DFT results

We ran DFT-PBEsol on Cu2 Eu1 Si2 in #139 and found that its cell parameter a is 4.024 Å, its c lattice constant is 9.828 Å, its volumetric mass density is 6.996 g/cm^3, its nearest-neighbor distance averaged over all atoms is 2.517 Å, its minimum first-shell distance around Cu is 2.380 Å and its maximum first-shell bond length around copper is 2.380 Å. In the lab, Cu2 Eu1 Si2 (I4/mmm) shows a = 4.055, c = 9.918 Å (ThCr2Si2 type, powder, 300 K, X-ray diffraction).
We ran r2SCAN+D3(BJ) on Pt3 Se4 Te2 in #8 and found that its cell parameter a is 12.25 Å, its unit-cell edge length b is 3.851 Å, its c lattice constant is 8.399 Å, its volumetric mass density is 9.727 g/cm^3, its nearest-neighbor distance averaged over all atoms is 2.561 Å and its interaxial angle β in the conventional cell is 94.68 deg.
When Pb3 Sc5 in #193 is calculated with DFT (r2SCAN), the cell parameter a is 8.517 Å, the c lattice constant is 6.193 Å, the volumetric mass density is 7.224 g/cm^3 and the nearest-neighbor distance averaged over all atoms is 2.949 Å. Measurements on it find a = 8.467, c = 6.158 Å (diffraction).
When Au3 Cu2 La2 in #12 is calculated with DFT (r2SCAN), the cell parameter a is 10.20 Å, the unit-cell edge length b is 4.179 Å, the c lattice constant is 7.341 Å, the volumetric mass density is 11.31 g/cm^3, the nearest-neighbor distance averaged over all atoms is 2.792 Å and the interaxial angle β in the conventional cell is 110.8 deg.
When WSe2 in P-6m2 (at 8 GPa) is calculated with HSE06+D3, the cell parameter a is 3.188 Å, the c lattice constant is 6.637 Å, the volumetric mass density is 9.716 g/cm^3, the nearest-neighbor distance averaged over all atoms is 2.488 Å, the minimum first-shell distance around Se is 2.488 Å and the maximum first-shell bond length around selenium is 2.488 Å. In the lab, WSe2 (hexagonal, P63/mmc) at ambient pressure shows a density of 9 g/cm³.
We ran DFT (r2SCAN) on Au2 Sb2 Sn1 in #166 ((0001)-plane biaxial strain: +1.5%) and found that its cell parameter a is 4.207 Å, its c lattice constant is 23.76 Å, its volumetric mass density is 10.34 g/cm^3, its nearest-neighbor distance averaged over all atoms is 2.858 Å, its minimum first-shell distance around Sb is 2.864 Å and its maximum first-shell bond length around antimony is 3.076 Å.
We ran DFT-PBEsol on Mn4 Ni2 Pd1 Pt1 in #65 (at a pressure of 10 GPa) and found that its cell parameter a is 5.087 Å, its unit-cell edge length b is 10.05 Å, its c lattice constant is 3.564 Å, its volumetric mass density is 11.64 g/cm^3, its nearest-neighbor distance averaged over all atoms is 2.401 Å and its average of the 12 shortest interatomic distances from the Mn site is 2.526 Å.
When Lu1 N2 Y1 in #164 ((0001)-plane biaxial strain: -1.2%) is calculated with hybrid DFT (HSE06), the cell parameter a is 3.370 Å, the c lattice constant is 16.80 Å, the volumetric mass density is 8.800 g/cm^3, the nearest-neighbor distance averaged over all atoms is 2.395 Å, the minimum first-shell distance around Y is 2.410 Å and the maximum first-shell bond length around yttrium is 2.411 Å.
When Br2 O6 Sb4 Sr1 in #139 ((001)-plane biaxial strain: +1.5%) is calculated with HSE06+D3, the cell parameter a is 3.837 Å, the c lattice constant is 31.84 Å, the volumetric mass density is 5.885 g/cm^3, the nearest-neighbor distance averaged over all atoms is 2.337 Å, the minimum first-shell distance around Br is 3.105 Å and the maximum first-shell bond length around bromine is 4.076 Å.
When Pt1 Rh2 Sc3 in #123 is calculated with DFT (r2SCAN), the cell parameter a is 3.228 Å and the nearest-neighbor distance averaged over all atoms is 2.798 Å.
We ran DFT (r2SCAN) on IrCuZnGa in I-4m2 and found that its cell parameter a is 3.821 Å, its c lattice constant is 7.305 Å, its volumetric mass density is 12.17 g/cm^3, its nearest-neighbor distance averaged over all atoms is 2.643 Å, its minimum first-shell distance around Zn is 2.643 Å and its maximum first-shell bond length around zinc is 2.702 Å.
When Co3 Ir1 Zr2 in #166 is calculated with DFT (r2SCAN), the cell parameter a is 4.887 Å, the c lattice constant is 12.39 Å, the volumetric mass density is 10.72 g/cm^3 and the nearest-neighbor distance averaged over all atoms is 2.596 Å.
We ran DFT-PBEsol on Co8 Ta1 in #139 (ISPIN = 1) and found that its cell parameter a is 7.445 Å, its c lattice constant is 3.475 Å, its volumetric mass density is 11.25 g/cm^3 and its nearest-neighbor distance averaged over all atoms is 2.399 Å.
We ran DFT (r2SCAN) on Hf1 O4 Sn1 in #115 and found that its cell parameter a is 3.560 Å, its c lattice constant is 5.324 Å, its volumetric mass density is 8.889 g/cm^3, its nearest-neighbor distance averaged over all atoms is 2.031 Å, its minimum first-shell distance around Sn is 2.038 Å and its maximum first-shell bond length around tin is 2.038 Å.
When δ′-NbN in P63/mmc is calculated with DFT (r2SCAN), the cell parameter a is 2.970 Å, the c lattice constant is 5.581 Å, the volumetric mass density is 8.330 g/cm^3, the nearest-neighbor distance averaged over all atoms is 2.211 Å, the minimum first-shell distance around Nb is 2.211 Å and the maximum first-shell bond length around niobium is 2.211 Å. As measured, NbN (P63/mmc) has a = 2.97, c = 5.55 Å (δ'). As measured, NbN (cubic, Fm-3m) has a density of 8.47 g/cm³ (298 K).
We ran DFT (r2SCAN) on Cu1 Mo2 O8 Zn1 in #2 (at a pressure of 8 GPa) and found that its cell parameter a is 4.706 Å, its unit-cell edge length b is 5.553 Å, its c lattice constant is 6.153 Å, its volumetric mass density is 5.901 g/cm^3, its nearest-neighbor distance averaged over all atoms is 1.817 Å and its minimum first-shell distance around O is 1.749 Å.